DFT results

[PET-OMat-S (machine-learned potential)] LaSc2In3 (P4/mmm): average volume per atom = 25.2 Å³/atom
[HSE12s] LaRu₂Si₂N (No. 139), -3% uniaxial strain along [110]: average volume per atom = 15.5 Å³/atom
[MACE-MPA-0 (machine-learned potential)] Ti4GaN2S (P-6m2): average volume per atom = 12.6 Å³/atom
[PET-MAD-S 1.6+D3(BJ) (machine-learned potential)] ordered K₀.₇₅Rb₀.₂₅F (No. 65): average volume per atom = 19.3 Å³/atom
[HSE06] Cu₃AsS₄ (No. 215), +1% biaxial strain in the (111) plane: average volume per atom = 18.7 Å³/atom; vs experiment: unstrained Cu3AsS4 (Pmn21): volume 18.46 Å³/atom (diffraction)
[LDA] Cs₃WO₃F₃ (No. 146): average volume per atom = 20.0 Å³/atom
[r²SCAN] HfFeNiSi₂ (No. 119): average volume per atom = 13.3 Å³/atom
[HISS] full-Heusler ScCo₂Sn, at 5 GPa (remark: doubtful): average volume per atom = 15.7 Å³/atom; vs experiment: ScCo2Sn (Fm-3m) at ambient pressure: volume 14.81 Å³/atom (diffraction)
[r2SCAN+rVV10] fluorine (F) (No. 12), at 3 GPa: average volume per atom = 11.0 Å³/atom
[SevenNet-0 (machine-learned potential)] NbNi₄Ga (No. 12), +1% biaxial strain in the (010) plane: average volume per atom = 12.5 Å³/atom
[PET-MAD-S 1.6 (machine-learned potential)] LiRhF₄ (No. 65), -1.2% uniaxial strain along [010]: average volume per atom = 11.0 Å³/atom
[HISS] HfZrRuZn (No. 139): average volume per atom = 17.5 Å³/atom
[r²SCAN] Al₄BP₅ (No. 160): average volume per atom = 18.9 Å³/atom
[HSE06] AuSnSb (No. 216): average volume per atom = 26.0 Å³/atom
[HSE03+SOC] Ti2GeN (P63/mmc): average volume per atom = 12.6 Å³/atom
[r²SCAN] Ba4Cd (P-1): average volume per atom = 53.8 Å³/atom
[SevenNet-0 (machine-learned potential)] RbIn₂TlSe₄ (No. 187), +1% biaxial strain in the (10-10) plane: average volume per atom = 29.5 Å³/atom
[SevenNet-0 (machine-learned potential)] KAuS₂ (No. 127): average volume per atom = 25.8 Å³/atom
[HSE06] CuGaTe2 (P-4m2): average volume per atom = 27.6 Å³/atom
[PET-OMat-S (machine-learned potential)] FePd₂Cu (No. 123): average volume per atom = 13.8 Å³/atom
[MS-PBEl] Sr₂Au (No. 58): average volume per atom = 43.0 Å³/atom
[r²SCAN] ZrAgGe₂ (No. 129): average volume per atom = 18.1 Å³/atom
[LDA] MoNbAl₂ (No. 123): average volume per atom = 15.3 Å³/atom
[r2SCAN+SOC] antiperovskite Sr₃SnO: average volume per atom = 27.2 Å³/atom
[PET-MAD-S 1.6 (machine-learned potential)] tetragonal calcium tungstate: average volume per atom = 13.0 Å³/atom; vs experiment: volume 13.04 Å³/atom (298 K, diffraction)
[MACE-MPA-0 (machine-learned potential)] SrMo2SiGeC (P4mm): average volume per atom = 17.0 Å³/atom
[GGA-PBEsol] LaLuAg2Cu2Zn6 (Imm2), +0.8% biaxial strain in the (010) plane: average volume per atom = 17.0 Å³/atom
[r²SCAN] CaAg₃Al₂ (No. 65): average volume per atom = 19.5 Å³/atom
[r2SCAN+D3(BJ)-ATM] CsAuTeSe₂ (No. 15): average volume per atom = 34.0 Å³/atom
[PET-MAD-S 1.6 (machine-learned potential)] ordered Mg₀.₂₅Cd₀.₅Hg₀.₂₅S (No. 6): average volume per atom = 24.9 Å³/atom
[r²SCAN] ordered LiGeAs₀.₅P₀.₅ (No. 6): average volume per atom = 19.6 Å³/atom
[HSEsol] BaAlSiN3 (P21): average volume per atom = 12.4 Å³/atom